According to GLLB-SC, trigonal PdNa$_{2}$C$_{2}$ in P-3m1 (biaxially strained by +1% in the (0001) plane) (remark: doubtful) has a hole effective mass m$_{h}$* harmonically averaged over directions of 0.818 mₑ. At the PBE+D3 level, a two-dimensional crystal of SiPH$_{6}$F shows a hole effective mass m$_{h}$* harmonically averaged over directions of 3.462 mₑ. At the DFT-PBEsol level, GaAl2N3 in P3m1 (+0.75% biaxial strain in the (10-10) plane) (remark: doubtful) shows a hole effective mass m$_{h}$* harmonically averaged over directions of 0.558 mₑ. At the DFT-PBE level, rhombohedral LuNaS$_{2}$ in R-3m (shear strain of +1.2% between the [1-100] and [11-20] directions) shows a hole effective mass m$_{h}$* harmonically averaged over directions of 0.609 mₑ, an energy relative to the unstrained structure of 0.414 meV per atom and a shear stress τ of 0.500 GPa. At the DFT-r2SCAN level, orthorhombic Ti$_{2}$HfBa$_{3}$O$_{9}$ in Pmm2 ([010] axis strained uniaxially by +1.6%) (remark: doubtful) shows a hole effective mass m$_{h}$* harmonically averaged over directions of 1.297 mₑ. At the PW91 level, a two-dimensional crystal of WSSe shows a hole effective mass m$_{h}$* harmonically averaged over directions of 0.466 mₑ. At the DFT-PBE level, ZrTi2GeO8 in Cm shows a hole effective mass m$_{h}$* harmonically averaged over directions of 2.378 mₑ. According to PBE+D3(BJ), rhombohedral GaS in R3m ([0001] axis strained uniaxially by +1.2%) has a hole effective mass m$_{h}$* harmonically averaged over directions of 0.428 mₑ, an energy relative to the unstrained structure of 0.160 meV per atom and a uniaxial stress (tension positive) of 0.405 GPa. At the DFT (LDA) level, cubic ordered Al$_{0.75}$In$_{0.25}$P in P-43m (biaxially strained by +1% in the (001) plane) shows a hole effective mass m$_{h}$* harmonically averaged over directions of 0.358 mₑ, an energy relative to the unstrained structure of 1.517 meV per atom and an average in-plane stress (σ$_{xx}$ + σ$_{yy}$)/2 (tensile > 0) of 1.157 GPa. At the DFT (LDA) level, orthorhombic TiSrO$_{3}$ in Imma (remark: doubtful) shows a hole effective mass m$_{h}$* harmonically averaged over directions of 1.369 mₑ. At the DFT-PBEsol level, orthorhombic Ta$_{3}$SbO$_{10}$ in Pmm2 shows a hole effective mass m$_{h}$* harmonically averaged over directions of 1.905 mₑ. According to DFT-PBE, tetragonal SnTiBa$_{2}$O$_{6}$ in P4/mmm has a hole effective mass m$_{h}$* harmonically averaged over directions of 1.279 mₑ. According to PBE+D3(BJ), trigonal CaPb$_{2}$I$_{6}$ in P3m1 (+1.5% biaxial (0001) strain at constant perpendicular cell length) has a hole effective mass m$_{h}$* harmonically averaged over directions of 1.017 mₑ, an energy relative to the unstrained structure of 1.909 meV per atom and an average in-plane stress (σ$_{xx}$ + σ$_{yy}$)/2 (tensile > 0) of 0.504 GPa. According to DFT-PBE, AlScSi2O7 in C2 (remark: doubtful) has a hole effective mass m$_{h}$* harmonically averaged over directions of 2.696 mₑ. According to DFT-PBEsol, tetragonal NbVLi$_{2}$O$_{6}$ in P4/m has a hole effective mass m$_{h}$* harmonically averaged over directions of 1.780 mₑ. According to DFT-PBE, tetragonal NbLaO$_{4}$ in P-4m2 (using the LuNbO$_{4}$ cell parameters) has a hole effective mass m$_{h}$* harmonically averaged over directions of 1.272 mₑ. According to DFT-PBEsol, trigonal PtTiRb$_{4}$Br$_{12}$ in P-3m1 (+1.6% biaxial (0001) strain at constant perpendicular cell length) (remark: doubtful) has a hole effective mass m$_{h}$* harmonically averaged over directions of 1.369 mₑ. According to DFT-PBE, ilmenite NiTiO3 in R-3 (-2.4% uniaxial strain along [1-100]) (remark: doubtful) has a hole effective mass m$_{h}$* harmonically averaged over directions of 1.726 mₑ. According to DFT-PBEsol, hexagonal ordered Sn$_{1.5}$Ge$_{1.5}$N$_{4}$ in P-6 (remark: doubtful) has a hole effective mass m$_{h}$* harmonically averaged over directions of 1.718 mₑ. Measurements on Cu2O (Pn-3m) find a hole mass of 0.58 m_e (cuprite), a shear modulus of 10.35 GPa (Cu2O type, Hill average from single-crystal elastic constants, ultrasonic pulse), a Young's modulus of 30.12 GPa, a C11 of 121 GPa (cuprite, simple cubic, quoted earlier experiment) and a C12 of 100.3 GPa (pulse-echo). According to DFT (LDA), cuprite Cu$_{2}$O has a hole effective mass m$_{h}$* harmonically averaged over directions of 0.307 mₑ, a Hill shear modulus of 4.58 GPa, a Hill-averaged Young's modulus of 13.59 GPa, an elastic stiffness c11 of 156.4 GPa and an elastic stiffness c12 of 141.6 GPa. At the PW91 level, orthorhombic HfSiO$_{4}$ in Cmmm shows a hole effective mass m$_{h}$* harmonically averaged over directions of 1.747 mₑ. At the DFT-PBEsol level, rhombohedral Li$_{6}$TeO$_{6}$ in R-3 (remark: doubtful) shows a hole effective mass m$_{h}$* harmonically averaged over directions of 6.343 mₑ. According to DFT-PBEsol, rhombohedral NbTaLi$_{16}$P$_{8}$O in R3 (remark: doubtful: the k-points may have missed a band edge, or a crossing of bands) has a hole effective mass m$_{h}$* harmonically averaged over directions of 1.097 mₑ. At the DFT-PBEsol level, a sheet of Mo3S5Te shows a hole effective mass m$_{h}$* harmonically averaged over directions of 0.672 mₑ.